First-principles data

PBEsol gives GaAl4BP6 in Cm, #8 (remark: doubtful) a static dielectric constant κ of 11.

PET-OMAD-S+D3(BJ) (machine-learned potential) predicts that In2Ga2AlAs5 in Imm2 has a cell volume per atom of 24 A^3/atom.

MACE-MPA-0 (machine-learned potential) predicts that OsNi5 in Cmmm, #65 (remark: without LO-TO splitting) has an ω_max(Γ) of 242 1/cm.

PBEsol gives CdZnSeTe in R3m (+0.8% biaxial strain in the (10-10) plane) an E(ε) − E(0) of 0.746 meV atom⁻¹ and an average of the two in-plane principal stresses (tension taken as positive) of 0.657 GPa.

HISS gives Ta2Pd5RuSi4 in I4/mmm, #139 a computed energy gap of 0.0 eV.

PBEsol gives ordered TaW0.5Mo0.5P2 in Pmm2, #25 (remark: without LO-TO splitting) an ω_max(Γ) of 427 1/cm.

LAK gives Ca2AuN in R3m, #160 (remark: doubtful: it includes the strain energy of another functional's geometry) a formation enthalpy of -0.9 eV per atom.

PBEsol predicts that InP (-2.25% (110) biaxial strain) has a lowest optical-branch frequency at the BZ center (negative for an imaginary mode) of 303.6 1/cm, a Tr(κL)/3 at 300 K of 56.60 W/m-K and a mean κ_lat of the monoisotopic crystal at T = 300 K of 57.17 W/m-K. As measured, unstrained InP (zincblende, F-43m) has a thermal conductivity of 68 W/(m K) (298 K).

HSE06 gives InB4N3P2 in Cm, #8 a computed energy gap of 0.0 eV.

r2SCAN predicts that hexagonal TiB2 (+1.2% (10-10) biaxial strain) has a lowest optical-branch frequency at the BZ center (negative for an imaginary mode) of 495.8 1/cm.

r2SCAN+D3(BJ) predicts that NaCd2GaSe2S2 in Fmm2, #42 has a harmonic mean of the directional hole effective masses of 0.448 m_e, an ω_max(Γ) of the simulation cell of 349.0 1/cm and a NaCd2GaS4–NaCd2GaSe4 mixing energy (I-42m endmembers as reference) of 3.271 meV atom⁻¹.

PBEsol predicts that YAlO3 in R-3 has a lowest optical-branch frequency at the BZ center (negative for an imaginary mode) of 177.4 1/cm, a direction-averaged optical dielectric constant of 4.012, a polarization-averaged long-wavelength refractive index of 2.003 and a double refraction (ne − no) of -0.041. In the lab, YAlO3 (Pnma) shows a refractive index of 1.95 (298 K, Ce-activated) and a size of the birefringence of 0.017 (single crystal, at 589 nm). In the lab, YAlO3 (orthorhombic distorted perovskite (Pbnm), Pnma) shows an electronic permittivity of 3.625 (single crystal, along b, 300 K, spectroscopic ellipsometry).

PBEsol+D3 gives chalcopyrite CuBSe2 a cell volume per atom of 17 A^3/atom.

r2SCAN-L predicts that NiTe in R-3m, #166 (+2% axial strain in the [1-100] direction) has a N(E) within ~0.2 eV of EF of 0.705 states/eV per atom and a mean carrier speed at the Fermi energy of 4.829 10⁵ m/s.

PBEsol gives NaZn2AlSe3S in Cm, #8 a direction-averaged optical dielectric constant of 5.883 and a polarization-averaged long-wavelength refractive index of 2.425.

r2SCAN predicts that Ga4SnO8 in C2/m, #12 has a lowest optical-branch frequency at the BZ center (negative for an imaginary mode) of 105.6 1/cm, a direction-averaged optical dielectric constant of 3.640 and a polarization-averaged long-wavelength refractive index of 1.908.

r2SCAN gives ZrFe4Au in F-43m, #216 (-1.5% biaxial strain in (001), no Poisson relaxation) a lowest optical-branch frequency at the BZ center (negative for an imaginary mode) of 121.9 1/cm.

r2SCAN predicts that YWO4 in Cmmm, #65 (at the lattice parameters of ScWO4) has a N(E) within ~0.2 eV of EF of 0.241 states/eV per atom.

RPA@r2SCAN predicts that CrB2 in R-3m, #166 has a formation enthalpy of -0.4 eV per atom. When CrB2 (P6/mmm) is measured, the formation enthalpy is -119.4 kJ/mol (298 K, solute-solvent drop calorimetry).

PBEsol predicts that K2Sn2Se5O in P1, #1 (remark: doubtful: it relaxed to a cell whose proportions differ from the given one's by over 8%) has a Debye characteristic temperature from elastic data of 138.4 K.

PBEsol gives Hf4O in Pm-3m, #221 a cell volume per atom of 18 A^3/atom.

MACE-MPA-0 (machine-learned potential) predicts that Mn2SnS4 in Cmmm, #65 (strained +2.25% in shear between [010] and [100]) has an E(ε) − E(0) of 1.152 meV atom⁻¹ and a stress in shear of 0.810 GPa.

HSE06 predicts that TaPt2 in Cmcm, #63 (strained +1.5% in shear between [001] and [100]) has a computed energy gap of 0.0 eV.

r2SCAN predicts that YNi3Al2 in Cmmm, #65 has a formation enthalpy of -0.6 eV per atom.

LDA predicts that B2Al3P2As3 in R3m, #160 has a computed direct band gap of 0.609 eV.

SevenNet-0 (machine-learned potential) predicts that Zn4Hg2Se2TeS3 in C2, #5 has a formation enthalpy of -0.5 eV per atom.

r2SCAN+rVV10 gives Pt7Al in Fm-3m a computed energy gap of 0.0 eV.

PET-MAD-S 1.6+D3(BJ) (machine-learned potential) gives ordered AlP0.5As0.5 in P-4m2, #115 (pressure: 1 GPa) a cell volume per atom of 21 A^3/atom.

MS2 predicts that Mg2SeTe in P4/mmm (+3.38% shear strain between [100] and [001]) has an E(ε) − E(0) of 3.081 meV atom⁻¹ and a stress in shear of 1.254 GPa.

PBEsol gives K2Na2Cd4Bi3As in I4mm, #107 a formation enthalpy of -0.3 eV per atom.

r2SCAN+rVV10 gives Na2MoBr6 in R-3 (-4.5% uniaxial strain along [11-20]) a net magnetic moment μ of 0.2 Bohr magnetons per atom.

rigid-ion Morse (force field) gives Mg2GeO4 in Imma, #74 (+2% axial strain in the [001] direction) a cell volume per atom of 11 A^3/atom. Experiment gives unstrained Mg2GeO4 (Fd-3m) a volume of 10.01 Å³/atom (diffraction).